First-principles data

VNbTe4 (P-6m2) by MACE-MPA-0 (machine-learned potential) (remark: doubtful: it includes the strain energy of another functional's geometry) → E_form -0.4 eV per atom
YTaO4 (P2_1/c) by DFT-r2SCAN → E_form -3.5 eV per atom [expt.: YTaO4 (M' monoclinic, P2/c): formation enthalpy = -2067 kJ/mol (powder, 298 K, oxide melt solution calorimetry with literature oxide enthalpies)]
PtNi3Si4 (Pm) by r²SCAN+rVV10 → E_form -0.5 eV per atom
Sb2Se3 (P2_1/m) by DFT-r2SCAN → E_form -0.2 eV per atom [expt.: Sb2Se3 (Pnma): formation enthalpy = -128 kJ/mol (at 298.15 K, by direct synthesis calorimetry)]
Mg4Zn3O7 (R-3m) by DFT (LDA) (remark: doubtful: it includes the strain energy of another functional's geometry) → E_form -2.3 eV per atom
LuPtBi (P42/mmc) by SevenNet-0 (machine-learned potential) → E_form -0.8 eV per atom
B1 CdO by PBE+D3(BJ) → E_form -1.1 eV per atom [expt.: formation enthalpy = -258.4 kJ/mol (298 K, Kubaschewski thermochemical tables)]
TaRhCo2 (P4/mmm) by DFT-PBEsol → E_form -0.4 eV per atom
NiSi (F-43m) by MACE-MPA-0 (machine-learned potential) → E_form 0.3 eV per atom [expt.: NiSi (Pnma): formation enthalpy = -20.6 kcal/mol (298 K)]
Ga3PSb2 (P3m1) by SevenNet-0 (machine-learned potential) → E_form -0.2 eV per atom
K3Re2OBr10 (I4/mmm) by DFT-PBEsol → E_form -1.1 eV per atom
ScBN2 (C2/m) by DFT-PBE → E_form -0.7 eV per atom
chromite (FeCr2O4) by DFT-r2SCAN → E_form -2.1 eV per atom [expt.: formation enthalpy = -1444.7 kJ/mol (chromite, 298 K)]
Cs4GaNbBr12 (R-3m) by SevenNet-l3i5 (machine-learned potential) → E_form -1.4 eV per atom
ordered ScTa0.5Nb0.5O4 (I-4) by DFT-PBEsol → E_form -3.2 eV per atom
Ag2AuSn (Fm-3m) by DFT-PBEsol → E_form 0.0 eV per atom
SrPbSn2O6 (Amm2) by WC (remark: doubtful: it includes the strain energy of another functional's geometry) → E_form -1.8 eV per atom
TaTiS2Se2 (C2/m) by DFT (LDA) (remark: doubtful: it includes the strain energy of another functional's geometry) → E_form -1.2 eV per atom
As2S3 (C2/m) by PBE+D3(BJ) → E_form -0.2 eV per atom [expt.: As2S3 (phase not stated): formation enthalpy = -20 kcal/mol (298 K)]
Pb7GeO8 (Cm) by rev-vdW-DF2 → E_form -1.2 eV per atom
Ti2S3Se (P3m1) by DFT-r2SCAN (remark: doubtful: it includes the strain energy of another functional's geometry) → E_form -1.3 eV per atom
InAlSb2 (Amm2) by TPSS (remark: doubtful: it includes the strain energy of another functional's geometry) → E_form 0.1 eV per atom
CdCo3O4 (Cm) by DFT-PBEsol (remark: not the ground state) → E_form -0.7 eV per atom
WVSi2 (Pmc21) by DFT-PBEsol (remark: doubtful: it includes the strain energy of another functional's geometry) → E_form -0.3 eV per atom
Ga3Al4P4As3 (R3m) by DFT-PBE → E_form -0.5 eV per atom
ordered In0.5Ga0.5S0.5Se0.5 (P-6m2) by r²SCAN+rVV10 → E_form -0.7 eV per atom
HfMoN2 (P3m1) by PET-OMat-S (machine-learned potential) → E_form -0.9 eV per atom
Al2InGaO6 (R3) by DFT (LDA) → E_form -2.7 eV per atom
marcasite-type CoAs2 by DFT-PBEsol → E_form -0.4 eV per atom [expt.: formation enthalpy = -0.318 eV/atom (marcasite, 298 K)]
W5N6 (P6_3/mcm) by DFT (LDA) (remark: doubtful: it includes the strain energy of another functional's geometry) → E_form -0.8 eV per atom
Ru3Si2 (P-6m2) by AM05 → E_form -0.1 eV per atom
NaCuGaS3 (Imm2) by DFT-r2SCAN (remark: doubtful: it includes the strain energy of another functional's geometry) → E_form -0.4 eV per atom